| crystal | symmetry | system | theory | remark | result | experiment |
|---|---|---|---|---|---|---|
| Ga3BP4 | Amm2 | In-for-B substitution (InB), 1 of 4 replaced | WC | - | computed widest gap in the density of states around E_F 1.103 eV; computed gap between the highest occupied and lowest unoccupied levels 1.103 eV | - |
| Ba3Hf2ZrO9 | P-3m1 | neutral Ba vacancy (site 1 of 2), 45-atom cell | DFT-PBEsol | - | computed widest gap in the density of states around E_F 3.572 eV; computed gap between the highest occupied and lowest unoccupied levels 0.000 eV | - |
| hexagonal perovskite Ba5Nb4O15 | - | Sb-for-Nb substitution (SbNb) (3-fold site), 1 of 4 replaced | DFT (LDA) | - | computed widest gap in the density of states around E_F 2.307 eV; computed gap between the highest occupied and lowest unoccupied levels 2.307 eV | undoped Ba5Nb4O15 (P-3m1): band gap = 3.78 eV (powder, diffuse reflectance) |
| MnCr2O8 | - | nanosheet | DFT-PBEsol | - | computed widest gap in the density of states around E_F 1.073 eV; computed gap between the highest occupied and lowest unoccupied levels 1.073 eV | - |
| Bi3O4Br | P4/mmm | neutral Bi self-interstitial (Bi_i), simulation box of 32 atoms | DFT-HSE06 | - | computed widest gap in the density of states around E_F 1.038 eV; computed gap between the highest occupied and lowest unoccupied levels 0.000 eV | - |
| LuH3 | P-3c1 | neutral H vacancy (next to 6 H and 3 Lu), 24-atom cell | CAM-B3LYP | doubtful: the moment doesn't fit the electron count, so bands are partly filled on this k-mesh | computed widest gap in the density of states around E_F 0.236 eV; computed gap between the highest occupied and lowest unoccupied levels 0.000 eV; total spin magnetic moment of the cell 0.750 μ_B; highest spin moment of any atom 0.116 μ_B | - |
| Cs2ZnSnTe4 | I-42m | Pb substituting for Sn, 1 in 4 | DD-PBE0 | - | computed widest gap in the density of states around E_F 1.467 eV; computed gap between the highest occupied and lowest unoccupied levels 1.467 eV | - |
| NaCaVO4 | Cmcm | Ti substituting for V, 1 in 4 | DD-RSH-CAM | doubtful: the run may have ended in a false, metastable or unconverged electronic or spin state | computed widest gap in the density of states around E_F 4.340 eV; computed gap between the highest occupied and lowest unoccupied levels 0.000 eV; highest spin moment of any atom 0.455 μ_B | - |
| ordered InGaS1.5Se1.5 | R3 | neutral S on the Se site (SSe), simulation box of 40 atoms | DFT-HSE06 | - | computed widest gap in the density of states around E_F 0.426 eV; computed gap between the highest occupied and lowest unoccupied levels 0.426 eV | - |
| PoI4 | C2/c | - | DSH | - | computed widest gap in the density of states around E_F 2.678 eV; computed gap between the highest occupied and lowest unoccupied levels 2.678 eV | - |
| SiAs | - | neutral As on the Si site (AsSi) (site 2 of 3) in a sheet, simulation box of 36 atoms | DFT-r2SCAN | - | computed widest gap in the density of states around E_F 1.422 eV; computed gap between the highest occupied and lowest unoccupied levels 0.000 eV | - |
| CaI2 | R-3m | neutral I vacancy (VI), simulation box of 36 atoms | r2SCAN0 | - | computed widest gap in the density of states around E_F 2.815 eV; computed gap between the highest occupied and lowest unoccupied levels 2.388 eV; total spin magnetic moment of the cell 1 μ_B; highest spin moment of any atom 0.041 μ_B | undoped CaI2 (P-3m1): band gap = 6.0 eV |
| BiSb2GaTe6 | P1 | neutral Te vacancy (VTe) (next to 2 Ga), simulation box of 30 atoms | r2SCAN+rVV10 | - | computed widest gap in the density of states around E_F 0.246 eV; computed gap between the highest occupied and lowest unoccupied levels 0.246 eV | - |
| HfCl2Br2 | P2/c | vanadium-for-Hf substitution, 1 of 6 replaced | optB88-vdW | doubtful | computed widest gap in the density of states around E_F 0.838 eV | - |
| SrLa2S2F4 | I4/mmm | - | DSH | - | computed widest gap in the density of states around E_F 3.607 eV; computed gap between the highest occupied and lowest unoccupied levels 3.607 eV | - |
| triclinic La2W2O9 | - | - | DFT-HSE06 | - | computed widest gap in the density of states around E_F 4.475 eV; computed gap between the highest occupied and lowest unoccupied levels 4.475 eV | - |
| BaCrS2 | P4/nmm | La substituting for Ba, 1 in 8 | DFT-HSE06 | - | computed widest gap in the density of states around E_F 1.086 eV; computed gap between the highest occupied and lowest unoccupied levels 0.000 eV; total spin magnetic moment of the cell 1 μ_B; highest spin moment of any atom 3.855 μ_B | - |
| ordered Si0.5Ge0.5O2 | Cmmm | vanadium-for-Si substitution, 1 of 4 replaced | DFT-HSE06 | doubtful | computed widest gap in the density of states around E_F 3.075 eV | - |
| ordered TiPtGe0.75Si0.25 | R3m | Zr-for-Ti substitution (ZrTi) (site 1 of 4), 1 of 12 replaced | r2SCANh | - | computed widest gap in the density of states around E_F 1.663 eV; computed gap between the highest occupied and lowest unoccupied levels 1.663 eV | - |
| Al3As2Sb | Pm | - | DFT (LDA) | - | computed widest gap in the density of states around E_F 0.946 eV; computed gap between the highest occupied and lowest unoccupied levels 0.946 eV | - |
| Pb7SnSe8 | P-1 | - | DFT-r2SCAN | - | computed widest gap in the density of states around E_F 0.477 eV; computed gap between the highest occupied and lowest unoccupied levels 0.477 eV | - |
| CsRbK2OI2 | I4mm | - | DFT-HSE06 | - | computed widest gap in the density of states around E_F 2.513 eV; computed gap between the highest occupied and lowest unoccupied levels 2.513 eV | - |
| ZrGeO4 | I41/a | Si-for-O substitution (SiO), 6.25% Si-doped | DFT-HSE06 | - | computed widest gap in the density of states around E_F 2.591 eV; computed gap between the highest occupied and lowest unoccupied levels 2.591 eV | - |
| ScAgZrSe4 | Imma | - | DFT-HSE06 | - | computed widest gap in the density of states around E_F 1.037 eV; computed gap between the highest occupied and lowest unoccupied levels 1.037 eV | - |